Calculated properties

Cr2 O3 S3 Y2 (P-4m2) was studied in DFT (PBEsol), where its calculated VBM–CBM gap equals 0.00 eV.
Ge1 O6 Si2 (C2) was studied in DFT-LDA, where its calculated minimum direct band gap equals 4.801 eV.
Within DFT (PBEsol), copper mercury oxide (CuHgO<sub>2</sub>) (P3m1) is found to have a ρ of 9.024 g/cm3, a mean nearest-neighbour distance of 1.986 Å, a lattice constant a of 3.241 Å, a c of 5.992 Å and an average nearest-neighbor distance at the 4-coordinate Hg site of 2.253 Å.
Pt3 S2 Se4 (R3) (under biaxial strain of +2% in the (0001) plane, other dimensions fixed) was studied in DFT (PBE) (remark: doubtful), where its density of states N(E) averaged over approximately E<sub>F</sub> ± 0.2 eV equals 0.176 states/eV per atom.
BiSb3S2Te4 (R3m) (+2.4% biaxial strain in the (001) plane, other dimensions held) was studied in HSE06 hybrid DFT (remark: doubtful: the gap is so narrow that the bands may be crossed or inverted), where its calculated minimum direct band gap equals 0.121 eV.
Within DFT (PBE), Al1 As2 Ga3 N2 (Cm) (constrained to the Ga<sub>3</sub>AlN<sub>2</sub>P<sub>2</sub> lattice) is found to have a density of states N(E) averaged over approximately E<sub>F</sub> ± 0.2 eV of 0.048 states/eV per atom.
GeSi3O8 (C2/m) (+2% uniaxial strain along [001]) was studied in r2SCAN meta-GGA, where its directionally averaged hole effective mass (harmonic mean) equals 1.294 m_0.
CaCl2-type PtO<sub>2</sub> (-1.2% isotropic strain within the (001) plane) was studied in HSE06@PBE, where its calculated minimum direct band gap equals 1.962 eV.
SnSi3C4 (P-43m) (+1% biaxial strain in the (111) plane, other dimensions held) was studied in DFT (PBEsol), where its effective mass of electrons equals 0.59 m_0.
Li4Cl3Br (C2/m) (+3% biaxial strain in the (001) plane) was studied in MACE-MPA-0 (machine-learned potential), where its mean atomic volume equals 18.9 Å³ per atom.
Nb2Si2CGe3 (Cmm2) was studied in DFT-LDA, where its ρ equals 6.083 g/cm3, its mean nearest-neighbour distance equals 2.223 Å, its lattice constant a equals 7.478 Å, its b equals 14.67 Å, its c equals 4.695 Å and its mean first-shell distance at the Nb site equals 2.348 Å.
LaAgOTe (P3m1) was studied in MACE-MPA-0 (machine-learned potential), where its mean atomic volume equals 25.9 Å³ per atom.
magnesium cadmium zinc oxide (MgCd<sub>2</sub>Zn<sub>3</sub>O<sub>6</sub>) (C222) (-1% isotropic strain within the (010) plane) was studied in DFT (PBE), where its mean atomic volume equals 13.7 Å³ per atom.
Within MACE-MPA-0+D3(BJ) (machine-learned potential), Rb3Ge3Br2ClI6 (Cm) (-1.5% biaxial strain in the (001) plane) is found to have a mean atomic volume of 38.4 Å³ per atom.
MoTaS4 (P-6m2) was studied in rev-vdW-DF2, where its mean atomic volume equals 18.6 Å³ per atom.
PbF2 (Fm-3m) was studied in DFT (PBE), where its ε(0) equals 34.8. Experimentally, it has a static permittivity of 29.3 (cubic).
Within r2SCAN meta-GGA, rubidium silver bismuth chloride (Rb<sub>2</sub>AgBiCl<sub>6</sub>) (Fm-3m) is found to have a mean atomic volume of 30.9 Å³ per atom.
ilmenite-type MnNiO3 (R-3) (+4.5% uniaxial strain along [1-100]) was studied in r2SCAN meta-GGA (remark: not the ground state), where its calculated VBM–CBM gap equals 1.14 eV. In the lab, MnNiO3 (rhombohedral, R-3) shows a band gap of 2.2 eV (nanostructure, UV-visible absorption).
Within DFT (PBE), YSc4N5 (Immm) (remark: doubtful: the gap is so narrow that the bands may be crossed or inverted) is found to have a calculated minimum direct band gap of 0.566 eV.
theta-Al<sub>2</sub>O<sub>3</sub> (+2% isotropic strain within the (001) plane) was studied in WC, where its effective mass of electrons equals 0.35 m_0.
Within MACE-MPA-0 (machine-learned potential), In2GaAlO6 (Cm) is found to have a mean atomic volume of 12.0 Å³ per atom.
Within DFT (PBEsol), indium gallium aluminum phosphide (In<sub>2</sub>GaAl<sub>2</sub>P<sub>5</sub>) (R3m) (remark: doubtful) is found to have an ε(0) of 12.3.
Zn2SnSiO6 (R3) was studied in rigid-ion Morse (force field), where its polycrystalline shear modulus in the Voigt-Reuss-Hill approximation equals 67.81 GPa, its VRH Young's modulus equals 178.1 GPa, its elastic tensor component C<sub>11</sub> equals 325.7 GPa, its elastic tensor component C<sub>12</sub> equals 140.6 GPa, its elastic tensor component C<sub>13</sub> equals 67.87 GPa and its elastic tensor component C<sub>33</sub> equals 255.9 GPa.
Mn4Zr2Si5 (Ibam) was studied in DFT (PBE), where its largest local spin magnetic moment μ<sub>spin</sub> equals 1.970 Bohr magnetons.
Within PBE+D3(BJ), MoReS2Te2 (P3m1) (+0.8% uniaxial strain along [0001]) is found to have a mean atomic volume of 20.1 Å³ per atom.
strontium hafnium oxide (SrHfO<sub>3</sub>) (Imma) was studied in CHGNet 0.3.0 (machine-learned potential), where its mean atomic volume equals 13.9 Å³ per atom.
Within DFT (PBEsol), lanthanum lead tin oxide (La<sub>2</sub>PbSnO<sub>6</sub>) (R-3) (+2% isotropic strain within the (0001) plane) is found to have a lattice constant a of 6.276 Å, a c of 14.35 Å, a ρ of 7.124 g/cm3, a mean nearest-neighbour distance of 2.203 Å, a smallest first-neighbour distance of tin of 2.101 Å and a longest Sn–neighbour distance in the first coordination sphere of 2.101 Å.
Within DFT-LDA, Bi2 S3 Sb2 Te3 (R3m) (+3% isotropic strain within the (001) plane) is found to have a mean atomic volume of 28.4 Å³ per atom.
Within DFT (PBE), cadmium telluride (CdTe) (P6<sub>4</sub>22) is found to have a calculated VBM–CBM gap of 0.00 eV. Measurements on CdTe (phase not stated) find a band gap of 1.5 eV (unstressed).
Within PBE+U, strontium nickel tin oxide (Sr<sub>2</sub>NiSn<sub>2</sub>O<sub>7</sub>) (P-42<sub>1</sub>m) is found to have a ΔH<sub>f</sub> of -2.21 eV atom⁻¹.
SrCaTi2O6 (Fm-3m) was studied in AM05, where its effective mass of electrons equals 0.52 m_0.
A 2D form of hafnium oxide (HfO<sub>2</sub>) was studied in DFT (PBE), where its mean nearest-neighbour distance equals 2.104 Å, its geometric thickness (center to center of the outermost atoms) equals 1.928 Å, its lattice constant a equals 3.239 Å and its average nearest-neighbor distance at the 6-coordinate Hf site equals 2.104 Å.